{"compound": "lithium aluminum telluride", "space_group": "P-3m1, No. 164", "method": "PET-MAD-S 1.6 (machine-learned potential)", "G_VRH [GPa]": 16.63, "modulus of elasticity (Hill average) [GPa]": 43.53, "stiffness matrix element C11 [GPa]": 79.45, "stiffness matrix element C12 [GPa]": 35.54, "stiffness matrix element C13 [GPa]": 18.07, "stiffness matrix element C33 [GPa]": 52.85}
{"compound": "BeHgZn2S4", "space_group": "R3m", "method": "PET-OMAD-S+D3(BJ) (machine-learned potential)", "G_VRH [GPa]": 29.12, "modulus of elasticity (Hill average) [GPa]": 77.68, "stiffness matrix element C11 [GPa]": 114.4, "stiffness matrix element C12 [GPa]": 52.59, "stiffness matrix element C13 [GPa]": 53.17, "stiffness matrix element C33 [GPa]": 163.8}
{"compound": "La2Co4ZnGe3", "space_group": "P-4m2", "method": "MACE-MPA-0 (machine-learned potential)", "G_VRH [GPa]": 38.15, "modulus of elasticity (Hill average) [GPa]": 101.9, "stiffness matrix element C11 [GPa]": 151.7, "stiffness matrix element C12 [GPa]": 54.63, "stiffness matrix element C13 [GPa]": 96.17, "stiffness matrix element C33 [GPa]": 146.7}
{"compound": "Hg2CdSTe2", "space_group": "Cm, No. 8", "method": "GGA-PBEsol", "G_VRH [GPa]": 14.52, "modulus of elasticity (Hill average) [GPa]": 39.42, "Hill-averaged Poisson ratio": 0.358, "polycrystalline longitudinal sound velocity [km/s]": 3.030, "transverse sound velocity v_t of the polycrystalline aggregate [km/s]": 1.426, "elastic-constant Debye temperature T_D [K]": 152.0}
{"compound": "NaAgLiSb", "space_group": "P63mc, No. 186", "method": "GGA-PBEsol", "G_VRH [GPa]": 17.50, "modulus of elasticity (Hill average) [GPa]": 45.62, "highest Gamma-point phonon wavenumber of the calculated cell [cm⁻¹]": 334.2, "Hill-averaged Poisson ratio": 0.304, "polycrystalline longitudinal sound velocity [km/s]": 3.504, "transverse sound velocity v_t of the polycrystalline aggregate [km/s]": 1.860}
{"compound": "HHgCl3", "space_group": "P-1, No. 2", "method": "PET-MAD-S 1.6+D3(BJ) (machine-learned potential)", "G_VRH [GPa]": 4.38, "modulus of elasticity (Hill average) [GPa]": 11.50, "Hill-averaged Poisson ratio": 0.312}
{"compound": "zinc blende gallium nitride", "system": "P = 3 GPa", "method": "r2SCAN meta-GGA", "G_VRH [GPa]": 113.3, "modulus of elasticity (Hill average) [GPa]": 287.9, "stiffness matrix element C11 [GPa]": 293.9, "stiffness matrix element C12 [GPa]": 166.5, "stiffness matrix element C44 [GPa]": 166.6, "expt.": "GaN (F-43m): Young's modulus 293 GPa (film, Berkovich nanoindentation), C12 149 GPa (film, 515 nm, 295 K, surface Brillouin scattering), C44 157.7 GPa (film, 515 nm, 295 K, surface Brillouin scattering); GaN (F-43m) at ambient pressure: C11 285 GPa (4.7 K, picosecond acoustics); GaN (wurtzite, P63mc) at ambient pressure: shear modulus 121 GPa (single crystal, indentation)"}
{"compound": "Al3Ga2NPAs3", "space_group": "Cm, No. 8", "method": "PET-OMat-S (machine-learned potential)", "G_VRH [GPa]": 46.71, "modulus of elasticity (Hill average) [GPa]": 116.4, "highest Gamma-point phonon wavenumber of the calculated cell [cm⁻¹]": 625.6, "enthalpy of mixing ΔH_mix from the Cm end members Ga5NPAs3 and Al5NPAs3 [meV per atom]": 40.21, "Hill-averaged Poisson ratio": 0.246, "Vickers hardness (empirical model) [GPa]": 7.054}
{"compound": "MnIrBr6", "space_group": "R-3, No. 148", "method": "PET-OMat-S (machine-learned potential)", "G_VRH [GPa]": 13.79, "modulus of elasticity (Hill average) [GPa]": 34.39, "stiffness matrix element C11 [GPa]": 32.25, "stiffness matrix element C12 [GPa]": 9.59, "stiffness matrix element C13 [GPa]": 18.72, "stiffness matrix element C33 [GPa]": 61.92}
{"compound": "Cs2GeS3", "space_group": "C2/m, No. 12", "method": "PET-MAD-S 1.6 (machine-learned potential)", "G_VRH [GPa]": 7.80, "modulus of elasticity (Hill average) [GPa]": 20.17, "highest Gamma-point phonon wavenumber of the calculated cell [cm⁻¹]": 423.3, "Hill-averaged Poisson ratio": 0.292, "polycrystalline longitudinal sound velocity [km/s]": 2.764, "transverse sound velocity v_t of the polycrystalline aggregate [km/s]": 1.497}
{"compound": "Al2GeS", "space_group": "I-42d, No. 122", "method": "SevenNet-l3i5 (machine-learned potential)", "G_VRH [GPa]": 17.87, "modulus of elasticity (Hill average) [GPa]": 49.12, "stiffness matrix element C11 [GPa]": 81.76, "stiffness matrix element C12 [GPa]": 59.16, "stiffness matrix element C13 [GPa]": 54.19, "stiffness matrix element C33 [GPa]": 86.37}
{"compound": "LiAlSiSe4", "space_group": "I-4, No. 82", "method": "PET-OMat-S (machine-learned potential)", "G_VRH [GPa]": 17.35, "modulus of elasticity (Hill average) [GPa]": 42.71, "stiffness matrix element C11 [GPa]": 42.52, "stiffness matrix element C12 [GPa]": 9.91, "stiffness matrix element C13 [GPa]": 23.45, "stiffness matrix element C33 [GPa]": 43.91}